{"formula": "rock salt CTa", "case": "+1.5% uniaxial strain along [110]", "observed": "unstrained CTa (rock salt, Fm-3m): electron–phonon coupling constant = 0.65 (powder, by McMillan's formula, specific heat and Tc with McMillan formula)", "xc": "r2SCAN", "remark": "doubtful", "λep": 1.026, "mean free path le of conduction electrons at room temperature [nm]": 3.424}
{"formula": "wolframite-type O4ScTa", "case": "-1% uniaxial strain along [100]", "xc": "r2SCAN", "d_max from Sc to its first coordination shell [angstrom]": 2.172, "mean ε_trans [%]": 0.400}
{"formula": "TaNiRhZn intermetallic", "sg": "I-4m2", "xc": "r2SCAN+rVV10", "volume per atom [Å³/atom]": 13.5}
{"formula": "Be4Hg2S3Se3", "sg": "P3m1", "xc": "SOGGA", "harmonic mean of the directional hole effective masses [m₀]": 0.619, "Hill shear modulus [GPa]": 34.79, "modulus of elasticity (Hill average) [GPa]": 90.06, "elastic tensor component C11 [GPa]": 108.4, "elastic tensor component C12 [GPa]": 46.35}
{"formula": "AsLiO4Zn", "sg": "I-4", "xc": "PBEsol", "volume per atom [Å³/atom]": 12.9}
{"formula": "BrCa2ClH2O2", "sg": "P3m1", "xc": "r2SCAN", "harmonic mean of the directional hole effective masses [m₀]": 1.102}
{"formula": "cobalt rhodium fluoride CoRhF6", "sg": "R-3", "xc": "BLYP", "density of electronic states g(E) within roughly 0.2 eV on either side of the Fermi level [states/eV per atom]": 0.664, "spin polarization near the Fermi level [%]": -88.93, "largest atomic spin magnetic moment [μ_B]": 2.869}
{"formula": "titanium tantalum nitride TiTaN2", "sg": "P-3m1", "case": "on the lattice of HfTaN2", "xc": "r2SCAN", "density of electronic states g(E) within roughly 0.2 eV on either side of the Fermi level [states/eV per atom]": 0.598, "Fermi velocity averaged over the Fermi surface [10⁵ m/s]": 3.254}
{"formula": "C3GeSi4", "sg": "P-43m", "case": "+1.5% biaxial strain in the (001) plane", "xc": "r2SCAN", "remark": "doubtful", "room-temperature resistivity [μΩ cm]": 49.1}
{"formula": "Hf2OSi", "sg": "P6_3/mmc", "case": "+1.5% biaxial strain in the (0001) plane, other dimensions held", "xc": "PBEsol", "lowest zone-center optical phonon frequency (negative if imaginary) [cm^-1]": 57.54}
{"formula": "cadmium mercury zinc sulfide CdHgZn2S4", "sg": "Cm", "case": "at 4 GPa", "xc": "HSE06", "calculated energy band gap [eV]": 2.15}
{"formula": "AgSbSn", "sg": "I4mm", "xc": "PET-MAD-S 1.6 (machine-learned potential)", "remark": "without LO-TO splitting", "maximum zone-center phonon frequency (no LO-TO splitting) [cm^-1]": 111}